DFT results

We ran PET-OMat-S+D3(BJ) (machine-learned potential) on InBNAs [No. 38] and found that its shear modulus (Hill average) is 18.78 GPa, its Young's modulus (Hill average) is 51.56 GPa, its Poisson's ratio (Hill average) is 0.373, its longitudinal speed of sound in a polycrystal is 4.510 km/s, its transverse speed of sound in a polycrystal is 2.030 km/s and its elastic Debye temperature is 253.1 K.
When MgPt$_{2}$Si$_{2}$ [No. 12] is calculated with GGA-PBEsol, the lowest optical phonon at the zone centre (negative if imaginary) is 99.52 cm⁻¹.
When cubic perovskite CaSnO$_{3}$ is calculated with GGA-PBEsol, the volume is 13.0 Å³/atom. Measurements on it find a volume of 10.97 Å³/atom (diffraction).
When MgZn$_{2}$Te$_{3}$ [No. 115] is calculated with r2SCAN+D3(BJ), the formation energy is -0.69 eV/atom.
When Ag4SnSb [P4/mmm] is calculated with r²SCAN, the formation energy is 0.10 eV/atom.
When ordered Ta$_{0.25}$Nb$_{0.75}$S$_{2}$ [No. 12] is calculated with optB86b-vdW (remark: doubtful: it includes the strain energy of another functional's geometry), the formation energy is -1.18 eV/atom.
We ran PET-MAD-S 1.6+D3(BJ) (machine-learned potential) on HgBe$_{3}$S$_{3}$Se [No. 160] (+1% [11$\bar{2}$0] uniaxial strain) and found that its volume is 17.4 Å³/atom.
We ran r2SCAN+D4 on ordered ZnSe$_{0.25}$Te$_{0.75}$ [No. 25] (remark: without LO-TO splitting) and found that its highest zone-center phonon frequency is 208 cm-1.
We ran r²SCAN on Rb$_{2}$Na$_{2}$ZrS$_{3}$Se [No. 1] and found that its static dielectric constant is 5.9.
When Pt2CuGa [Fm-3m] is calculated with r²SCAN, the density of states within about 0.2 eV of the Fermi level is 0.444 states/eV per atom, the mean Fermi velocity is 6.726 10⁵ m/s, the Drude plasma energy (mean over directions) is 6.903 eV and the resistivity times mean free path, ρλ (mean over directions) is 8.411 10⁻¹⁶ Ω m².
We ran HSE06+D3(BJ) on Sn3SeS5 [P3m1] (+1.5% biaxial strain in the (0001) plane, other dimensions held) and found that its computed smallest direct gap is 2.174 eV, its energy relative to the unstrained cell is 5.390 meV/atom and its mean in-plane stress, positive in tension is 2.510 GPa.
When triclinic Cu2InBTe2Se2 [P1] is calculated with PET-MAD-S 1.6 (machine-learned potential), the bulk modulus is 63 GPa.
We ran r²SCAN on Sr$_{2}$Sc [No. 166] and found that its density of states within about 0.2 eV of the Fermi level is 2.238 states/eV per atom, its mean Fermi velocity is 1.339 10⁵ m/s, its Drude plasma energy (mean over directions) is 2.229 eV, its Drude plasma energy (in the basal plane) is 2.340 eV, its Drude plasma energy (along c) is 1.988 eV and its resistivity times mean free path, ρλ (mean over directions) is 18.62 10⁻¹⁶ Ω m².
We ran MACE-MPA-0 (machine-learned potential) on Ba$_{3}$Ga$_{2}$O$_{6}$ [No. 139] and found that its elastic constant C44 is 41.93 GPa, its Poisson's ratio (Hill average) is 0.303, its longitudinal speed of sound in a polycrystal is 5.013 km/s, its transverse speed of sound in a polycrystal is 2.663 km/s and its elastic Debye temperature is 351.1 K.
We ran HISS on ordered Mg$_{0.8}$Zn$_{0.2}$Se [No. 160] and found that its computed band gap is 3.41 eV.
We ran r2SCAN+D3(BJ) on ZnSc$_{2}$SnN$_{4}$ [No. 82] (in the ZnAl$_{2}$SnN$_{4}$ lattice) and found that its static dielectric constant is 10.0.
When PtCu$_{2}$Al$_{3}$ [No. 65] is calculated with r²SCAN, the formation energy is -0.50 eV/atom.
When PtRh$_{2}$Al$_{4}$ [No. 65] is calculated with r²SCAN, the phonon-limited resistivity at 300 K is 11.6 μΩ cm.
We ran GGA-PBEsol on rock salt SnP [No. 225] (remark: without LO-TO splitting) and found that its highest zone-center phonon frequency is 135 cm-1.
We ran GGA-PBEsol on CaHfPt2Al [I-4m2] (remark: without LO-TO splitting) and found that its highest zone-center phonon frequency is 304 cm-1.
We ran r²SCAN on BaLaAu$_{2}$As$_{2}$ [No. 164] and found that its formation energy is -1.10 eV/atom.
When Zr2N [P42/mnm] is calculated with GGA-PBEsol, the volume is 15.7 Å³/atom.
We ran DFT-LDA on ordered Sn$_{0.5}$Ge$_{0.5}$O [No. 99] (-4.5% equibiaxial strain in (001), other strain components zero) and found that its computed band gap is 0.00 eV.
We ran MS2 on BeZnS$_{2}$ [No. 160] and found that its computed band gap is 3.19 eV.